Calculated properties

Crystal	Symmetry	System	Functional	Result	expt.
SiC (silicon carbide)	Cm	P incorporated on the Si sublattice (site 7 of 7), 7.14% P	r2SCAN	cell length a 23.43 Å; b-axis length 2.975 Å; lattice parameter c 4.287 Å; avg. dopant–NN distance (4 neighbors) 1.786 Å; volume change per atom -0.456 %	-
Mg<sub>4</sub>IrCu<sub>2</sub>	-	(0001)-oriented slab, about 14 Å thick (on the ordered crystal's own axes)	PBEsol	cell length a 4.371 Å; average nearest-neighbor distance 2.598 Å; distance between the outermost atomic planes 12.33 Å	-
MnIr<sub>3</sub>	I4/mmm	-	r2SCAN	cell length a 3.816 Å; lattice parameter c 7.664 Å	-
Heusler TiPd<sub>2</sub>In	-	-	r2SCAN	cell length a 6.401 Å; mass density 9.509 g cm⁻³; average nearest-neighbor distance 2.772 Å; minimum nearest-neighbour distance 2.772 Å	a = 6.365 Å
TaCo<sub>2</sub>	Fd-3m	Mn incorporated on the Ta sublattice, 12.5% Mn	PBEsol	cell length a 6.617 Å; avg. dopant–NN distance (16 neighbors) 2.746 Å; volume change per atom -1.177 %	-
ordered W<sub>0.25</sub>Mo<sub>0.75</sub>Se<sub>2</sub>	P-6m2	-	r2SCAN+D3(BJ)	cell length a 3.300 Å; lattice parameter c 26.06 Å	-
ordered HgSe<sub>0.2</sub>Te<sub>0.8</sub>	I-4	Au incorporated on the Hg sublattice (next to 4 Te), 1 in 15	r2SCAN	cell length a 10.27 Å; lattice parameter c 6.408 Å; avg. dopant–NN distance (4 neighbors) 2.711 Å; volume change per atom -1.226 %	-
AuCu<sub>2</sub>SbS<sub>4</sub>	I-42m	-	r2SCAN	cell length a 5.525 Å; lattice parameter c 10.82 Å	-
Ru<sub>3</sub>RhAl<sub>4</sub>	P4/mmm	-	r2SCAN	cell length a 2.978 Å; lattice parameter c 11.94 Å; mass density 8.062 g cm⁻³; average nearest-neighbor distance 2.572 Å; minimum nearest-neighbour distance 2.560 Å	-
Hf<sub>3</sub>Se<sub>4</sub>	P-1	-	r2SCAN	cell length a 3.625 Å; b-axis length 6.660 Å; lattice parameter c 7.336 Å; mass density 9.257 g cm⁻³; average nearest-neighbor distance 2.669 Å; average bond length from Hf to its 6 closest atoms 2.723 Å	-
Sb<sub>6</sub>Se<sub>2</sub>Te<sub>7</sub>	P1	Bi incorporated on the Sb sublattice (site 6 of 6), 1 in 12	rVV10	cell length a 4.339 Å; b-axis length 10.44 Å; lattice parameter c 11.49 Å; avg. dopant–NN distance (6 neighbors) 3.170 Å; volume change per atom 0.500 %	-
Pd (palladium)	Cmcm	-	r2SCAN	cell length a 2.761 Å; b-axis length 4.761 Å; lattice parameter c 9.098 Å; mass density 11.82 g cm⁻³; average nearest-neighbor distance 2.752 Å; average bond length from Pd to its 12 closest atoms 2.765 Å	Pd (Fm-3m): density 12.02 g/cm³ (wrought metal)
ordered Mg<sub>0.2</sub>Hg<sub>0.4</sub>Zn<sub>0.4</sub>Te	Imm2	-	HSE06	cell length a 4.499 Å; b-axis length 4.505 Å; lattice parameter c 31.99 Å; mass density 6.116 g cm⁻³; average nearest-neighbor distance 2.747 Å; minimum nearest-neighbour distance 2.684 Å	-
Pt<sub>4</sub>CuSn	C2/m	-	r2SCAN	cell length a 4.507 Å; b-axis length 9.524 Å; lattice parameter c 4.469 Å; mass density 17.10 g cm⁻³; average nearest-neighbor distance 2.699 Å; β (conventional cell) 102.9 degrees	-
Bi<sub>12</sub>SnO<sub>20</sub>	I23	P incorporated on the O sublattice (3-fold site), 1 in 20	r2SCAN	cell length a 10.42 Å; avg. dopant–NN distance (3 neighbors) 2.726 Å; volume change per atom 4.294 %	-
FePt<sub>2</sub>	I4/mmm	-	PBEsol	cell length a 2.722 Å; lattice parameter c 11.30 Å; mass density 17.69 g cm⁻³; average nearest-neighbor distance 2.621 Å; minimum nearest-neighbour distance 2.621 Å	-